Q: What does r²SCAN give for YTa3C4 in R-3m, rhombohedral?
A: The average volume per atom is 12.1 Å³ per atom.

Experimentally, Al4CO4 (Cmc21) has a formation enthalpy of -2303 kJ/mol (powder, 298.15 K, vapour pressure measurements).
Q: What does r2SCAN+rVV10 give for Al4CO4 in Cmc21, orthorhombic?
A: The formation energy from the elements is -2.54 eV per atom.

Q: What does r²SCAN give for the (001) surface of Hf4O in Cmce (remark: on (001), next to Hf)?
A: The energy barrier for N2 dissociation from the molecularly adsorbed state (r²SCAN) is 0.71 eV and the energy of dissociatively adsorbed N2 with adjacent fragments, using the r²SCAN functional is -5.91 eV.

Task: estimate the HSE result for Cd2MnTeO6 in P21/c, monoclinic.
Answer: net magnetic moment μ 0.00 μ_B/atom

Q: What does r2SCAN+rVV10 give for Sr3In8Sn3 in Immm?
A: The bulk elastic modulus is 44 GPa.

Experiment gives InVO4 (phase not stated) a density of 4.61 g/cm³ (crystalline phase).
Task: estimate the HSE result for wolframite-type InVO4 in P2/c, monoclinic.
Answer: computed minimum vertical gap between the valence and conduction bands 3.13 eV, mass density 5.83 g/cm^3 and formation energy with respect to competing phases 104 meV per atom

Q: What does GGA-PBEsol give for Ni3Cu2Al in P-3m1, trigonal?
A: The smallest principal plasma frequency is 3.34 eV, the largest principal plasma frequency is 3.45 eV, the plasma frequency along the a axis is 3.34 eV, the plasma frequency ω_p along b is 3.34 eV, the plasma energy along the c direction is 3.45 eV and the RMS Fermi velocity v_F,rms is 2.44 10⁵ m/s.

Q: What does a search for surface states (r2SCAN) give for BaTi2O5 in Pnma, orthorhombic (remark: may differ on a face or cut of like energy)?
A: The computed band gap narrowing due to unoccupied surface states is 0.02 eV, the computed band gap narrowing due to occupied surface states is 0.12 eV and the computed total in-gap energy width of surface states is 0.14 eV.

Task: estimate the r²SCAN result for the Sm3NS3 (001) surface in Pnma, orthorhombic.
Answer: E_surf 0.54 J/m2

Q: What does r²SCAN give for SrPd2Al in Pnma, orthorhombic?
A: The net magnetic moment μ is 0.00 μ_B/atom.

Q: What does r²SCAN give for W31Ru in Fm-3m, cubic?
A: The formation energy from the elements is 0.03 eV per atom.

Task: estimate the r²SCAN result for W15MoB16 in C2.
Answer: bulk elastic modulus 358 GPa

Task: estimate the r2SCAN+rVV10 result for Ca3Zr2O7 in Cmc21, orthorhombic.
Answer: net magnetic moment μ 0.00 μ_B/atom

Task: estimate the r²SCAN result for Nd2O2(O2) in C2/m (remark: 4f levels left out).
Answer: computed minimum vertical gap between the valence and conduction bands 4.32 eV

Task: estimate the r²SCAN result for the ScMoGe (102) surface in Pnma, orthorhombic.
Answer: E_surf 2.08 J/m2

In the lab, AlF3 (R-3c) shows a band gap of 11.0 eV (approximate value).
Q: What does r²SCAN give for AlF3 in Pm-3m?
A: The computed band-gap energy is 8.66 eV.